First-principles data

PBE run on GaAlAs2 (P3m1) finished: shear modulus (Hill average) = 38.91 GPa, Young's modulus (Hill average) = 96.92 GPa, energy relative to the Pmc21 structure = -2.27 meV/atom
r2SCAN run on HfSi₅C₆ (#156) finished: formation energy = -0.25 eV/atom
PBE run on RuCoTiSi₆ (ruthenium cobalt titanium silicide) (#44) (remark: doubtful) finished: volume = 14.5 Å³/atom
PBEsol run on CeNiSn (P63/mmc), at 1.5 GPa finished: volume = 20.7 Å³/atom [measured: CeNiSn (Pnma) at ambient pressure: volume 21.77 Å³/atom (diffraction)]
HSE06@PBE run on 4H-zinc(II) selenide finished: computed band gap = 2.15 eV [measured: ZnSe (F-43m): band gap 2.8 eV (0 K)]
rev-vdW-DF2 run on ordered WSe₀.₅Te₁.₅ (#156), ε_[11̄00] = -1.5%, uniaxial finished: lattice constant a = 3.439 Å, lattice constant c = 13.90 Å, density = 9.592 g/cm³, mean distance to the nearest neighbour = 2.667 Å, shortest distance from Te to its first shell of neighbours = 2.717 Å, longest distance from Te to its first shell of neighbours = 2.736 Å
PBE run on TaMo3 (Cmmm) finished: density of states within about 0.2 eV of the Fermi level = 0.481 states/eV per atom, mean Fermi velocity = 6.879 10⁵ m/s
PBE+D3 run on ε-InSe (P-6m2) finished: computed band gap = 0.27 eV [measured: band gap 1.31 eV (4 K, near-band-edge photoluminescence peak)]
B3LYP run on MgMnOS (#8) finished: magnetic moment = 0.00 μB/atom
SevenNet-l3i5 (machine-learned potential) run on HfGe₂SiO₈ (#47) finished: shear modulus (Hill average) = 116.7 GPa, Young's modulus (Hill average) = 297.7 GPa, Poisson's ratio (Hill average) = 0.276, longitudinal speed of sound in a polycrystal = 7.599 km/s, transverse speed of sound in a polycrystal = 4.227 km/s, elastic Debye temperature = 646.9 K
PBE run on Lu2CaS4 (Fd-3m) finished: volume = 26.0 Å³/atom [measured: Lu2CaS4 (Pnma): volume 22.62 Å³/atom (diffraction)]
PBEsol run on ordered Sn₀.₅Si₄.₅C (#8), ε_[010] = -2%, uniaxial finished: lattice constant a = 12.26 Å, lattice constant b = 3.518 Å, lattice constant c = 10.42 Å, density = 3.220 g/cm³, mean distance to the nearest neighbour = 2.081 Å, shortest distance from C to its first shell of neighbours = 1.911 Å
PET-OMat-S (machine-learned potential) run on B1 barium selenide finished: shear modulus (Hill average) = 20.70 GPa, Young's modulus (Hill average) = 51.95 GPa, elastic constant C11 = 78.62 GPa, elastic constant C12 = 13.63 GPa, elastic constant C44 = 15.18 GPa, Poisson's ratio (Hill average) = 0.255
PBE+D3+SOC run on Cd₂SnGeO₆ (#146), (0001) plane strained biaxially by -1% finished: hole mass (harmonic mean over directions) = 1.911 m_e
PBE+rVV10L run on AgCu₂Sn intermetallic (#31), (001) plane strained biaxially by +1% finished: density of states within about 0.2 eV of the Fermi level = 0.284 states/eV per atom
PBE run on HfZrO4 (P-4m2), -0.75% biaxial strain in the (001) plane finished: lowest optical phonon at the zone centre (negative if imaginary) = 74.48 cm⁻¹, mean electronic relative permittivity = 5.247